PBEsol gives AlN a density of 3.253 g/cm³, a mean distance to the nearest neighbour of 1.891 Å, a lattice constant a of 3.114 Å, a lattice constant c of 4.984 Å and a mean distance from the Al site to its 4 nearest neighbours of 1.895 Å. Experimentally, it has a density of 3.3 g/cm³ (ceramic, AlN > 97%) and a = 3.112 Å (wurtzite). PBEsol predicts that Ba3PbF8 (space group Pm-3m) has a density of 5.725 g/cm³, a mean distance to the nearest neighbour of 2.599 Å, a lattice constant a of 6.070 Å, a mean distance from Pb to its 8 nearest neighbours of 2.584 Å and a mean distance from Ba to its 8 nearest neighbours of 2.644 Å. PBEsol predicts that NiCoSi2 (space group P4/mmm) has a density of 6.770 g/cm³, a mean distance to the nearest neighbour of 2.393 Å, a lattice constant a of 2.773 Å, a lattice constant c of 5.544 Å and a mean distance from the Ni site to its 14 nearest neighbours of 2.570 Å. PBEsol gives Cs4Cl3F (space group Pm-3m) a density of 3.553 g/cm³, a mean distance to the nearest neighbour of 3.373 Å, a lattice constant a of 6.747 Å, a mean distance from F to its 6 nearest neighbours of 3.373 Å and a mean distance from Cl to its 6 nearest neighbours of 3.373 Å. r2SCAN predicts that SrRh2 (space group Fd-3m) has a density of 8.569 g/cm³, a mean distance to the nearest neighbour of 2.876 Å, a lattice constant a of 7.691 Å and a mean distance from the Rh site to its 6 nearest neighbours of 2.719 Å. Experimentally, it has a density of 8.605 g/cm³ (Cu2Mg type (C15)) and a = 7.706 Å (C15). PBEsol gives TiAgMoAl5 (space group P4/mmm) a density of 5.223 g/cm³, a mean distance to the nearest neighbour of 2.734 Å, a lattice constant a of 4.045 Å, a lattice constant c of 7.510 Å and a mean distance from the Ag site to its 12 nearest neighbours of 2.759 Å. r2SCAN gives WTaN2 (space group P3m1) a density of 13.16 g/cm³, a mean distance to the nearest neighbour of 1.963 Å, a lattice constant a of 3.048 Å, a lattice constant c of 6.158 Å and a mean distance from the Ta site to its 4 nearest neighbours of 2.046 Å. PBEsol gives fluorite CdF2 ((001) in-plane biaxial strain of +1.6%) a density of 6.246 g/cm³, a mean distance to the nearest neighbour of 2.351 Å, a shortest distance from Cd to its first shell of neighbours of 2.351 Å, a longest distance from Cd to its first shell of neighbours of 2.351 Å and a strain normal to the (001) plane of -1.210 %. Experimentally, unstrained CdF2 (Fm-3m) has a density of 6.382 g/cm³ (293 K). PBEsol predicts that ScInSi2O7 (space group C2) has a density of 4.197 g/cm³, a mean distance to the nearest neighbour of 1.720 Å, a lattice constant a of 6.571 Å, a lattice constant b of 8.582 Å, a lattice constant c of 4.717 Å and a β of the conventional cell of 102.7 °. r2SCAN predicts that TiVSiGe (space group Cmm2) has a density of 5.783 g/cm³, a mean distance to the nearest neighbour of 2.508 Å, a lattice constant a of 3.511 Å, a lattice constant b of 4.394 Å, a lattice constant c of 7.426 Å and a mean distance from the V site to its 12 nearest neighbours of 2.720 Å. PBEsol predicts that PbBr2 (space group Fm-3m) has a density of 6.340 g/cm³, a mean distance to the nearest neighbour of 3.149 Å, a lattice constant a of 7.272 Å and a mean distance from the Br site to its 4 nearest neighbours of 3.149 Å. Experiment gives PbBr2 (orthorhombic, Pnma) a density of 6.69 g/cm³ (298 K). PBEsol gives K8SeS3 (space group Pm-3m) a density of 2.017 g/cm³, a mean distance to the nearest neighbour of 3.186 Å, a lattice constant a of 7.379 Å, a mean distance from S to its 8 nearest neighbours of 3.181 Å and a mean distance from Se to its 8 nearest neighbours of 3.239 Å. PBEsol gives Si a density of 2.327 g/cm³, a mean distance to the nearest neighbour of 2.352 Å, a lattice constant a of 5.432 Å and a mean distance from the Si site to its 4 nearest neighbours of 2.352 Å. In experiments on it, the density is 2300 kg/m³ (cubic) and a = 5.431 Å (face-centred cubic). PBEsol gives AgRu3 (space group I4/mmm) a density of 12.16 g/cm³, a mean distance to the nearest neighbour of 2.670 Å, a lattice constant a of 3.776 Å, a lattice constant c of 7.876 Å and a mean distance from the Ru site to its 12 nearest neighbours of 2.709 Å. PBEsol gives Y2ScGaN4 (space group R-3m) a density of 5.899 g/cm³, a mean distance to the nearest neighbour of 2.277 Å, a lattice constant a of 3.291 Å, a lattice constant c of 31.38 Å and a mean distance from the Ga site to its 6 nearest neighbours of 2.222 Å. r2SCAN predicts that PbBrCl (space group P4/nmm) has a density of 5.934 g/cm³, a mean distance to the nearest neighbour of 2.909 Å, a lattice constant a of 4.924 Å and a mean distance from the Br site to its 4 nearest neighbours of 3.083 Å. PBEsol gives LiI (space group Fm-3m) ((001) in-plane biaxial strain of -1.5%) a density of 4.416 g/cm³, a mean distance to the nearest neighbour of 2.907 Å, a shortest distance from I to its first shell of neighbours of 2.907 Å, a longest distance from I to its first shell of neighbours of 2.978 Å and a strain normal to the (001) plane of 0.908 %. Experiment gives unstrained LiI (NaCl structure, Fm-3m) a density of 4.115 g/cm³. PBEsol predicts that CdZn2Se3 (space group I-4m2) has a density of 5.472 g/cm³, a mean distance to the nearest neighbour of 2.481 Å, a lattice constant a of 4.079 Å, a lattice constant c of 17.51 Å and a mean distance from the Se site to its 4 nearest neighbours of 2.510 Å. PBEsol predicts that Ru2GeTi (space group P4/mmm) has a density of 9.731 g/cm³, a mean distance to the nearest neighbour of 2.608 Å, a lattice constant a of 3.049 Å, a lattice constant c of 5.924 Å and a mean distance from the Ti site to its 8 nearest neighbours of 2.630 Å. PBEsol predicts that rock-salt LaS (space group Fm-3m) ((001) in-plane biaxial strain of +2%) has a density of 5.601 g/cm³, a mean distance to the nearest neighbour of 2.891 Å, a shortest distance from S to its first shell of neighbours of 2.891 Å, a longest distance from S to its first shell of neighbours of 2.961 Å and a strain normal to the (001) plane of -0.416 %. In the lab, unstrained LaS (Fm-3m) shows a density of 5.75 g/cm³ (293 K). PBEsol gives Nowotny–Juza LiCdN a density of 5.914 g/cm³, a mean distance to the nearest neighbour of 2.300 Å, a lattice constant a of 5.311 Å and a mean distance from the Cd site to its 4 nearest neighbours of 2.300 Å. PBEsol gives TiWCuNi (space group F-43m) a density of 10.99 g/cm³, a mean distance to the nearest neighbour of 2.590 Å, a lattice constant a of 5.980 Å and a mean distance from the Cu site to its 8 nearest neighbours of 2.590 Å. PBEsol gives CuAu-ordered Ga2PAs a density of 4.773 g/cm³, a mean distance to the nearest neighbour of 2.388 Å, a lattice constant a of 3.923 Å, a lattice constant c of 5.546 Å and a mean distance from the Ga site to its 4 nearest neighbours of 2.402 Å. PBEsol predicts that V2CN (space group P-6m2) has a density of 5.301 g/cm³, a mean distance to the nearest neighbour of 1.958 Å, a lattice constant a of 3.391 Å, a lattice constant c of 4.023 Å and a mean distance from the V site to its 4 nearest neighbours of 1.971 Å. PBEsol gives Heusler ScCu2Ga (space group Fm-3m) a density of 7.069 g/cm³, a mean distance to the nearest neighbour of 2.642 Å, a lattice constant a of 6.102 Å and a mean distance from the Cu site to its 8 nearest neighbours of 2.642 Å. Experiment gives it a = 6.158 Å (diffraction). PBEsol gives antifluorite Na2Se (space group Fm-3m) (+3% biaxial strain in the (001) plane) a density of 2.556 g/cm³, a mean distance to the nearest neighbour of 2.978 Å, a shortest distance from Na to its first shell of neighbours of 2.978 Å, a longest distance from Na to its first shell of neighbours of 2.978 Å and a strain normal to the (001) plane of -1.841 %. Experiment gives unstrained Na2Se (C1, Fm-3m) a density of 2.625 g/cm³. PBEsol gives Be4SeS3 (space group P-43m) a density of 2.955 g/cm³, a mean distance to the nearest neighbour of 2.119 Å, a lattice constant a of 4.914 Å, a mean distance from Se to its 4 nearest neighbours of 2.187 Å and a mean distance from S to its 4 nearest neighbours of 2.109 Å. PBEsol predicts that anatase-type ZrO2 (space group I41/amd) has a density of 4.796 g/cm³, a mean distance to the nearest neighbour of 2.067 Å, a lattice constant a of 4.001 Å, a lattice constant c of 10.66 Å and a mean distance from the Zr site to its 6 nearest neighbours of 2.093 Å. Measurements on ZrO2 (α, P21/c) find a density of 5.68 g/cm³. PBEsol gives LiNi3H4 (space group Pm-3m) a density of 6.358 g/cm³, a mean distance to the nearest neighbour of 1.828 Å, a lattice constant a of 3.656 Å, a mean distance from Ni to its 6 nearest neighbours of 1.828 Å and a mean distance from Li to its 6 nearest neighbours of 1.828 Å. PBEsol gives InAl2N2Sb (space group I-4m2) a density of 5.195 g/cm³, a mean distance to the nearest neighbour of 2.095 Å, a lattice constant a of 3.441 Å, a lattice constant c of 17.20 Å and a mean distance from the N site to its 4 nearest neighbours of 2.057 Å. PBEsol predicts that Ga2Se3 (space group R-3c) has a density of 5.870 g/cm³, a mean distance to the nearest neighbour of 2.527 Å, a lattice constant a of 6.486 Å, a lattice constant c of 17.53 Å and a mean distance from the Se site to its 4 nearest neighbours of 2.599 Å. PBEsol gives half-Heusler ScNiSb ((001) in-plane biaxial strain of +1.5%) a density of 6.665 g/cm³, a mean distance to the nearest neighbour of 2.633 Å, a shortest distance from Ni to its first shell of neighbours of 2.633 Å, a longest distance from Ni to its first shell of neighbours of 2.633 Å and a strain normal to the (001) plane of -0.839 %.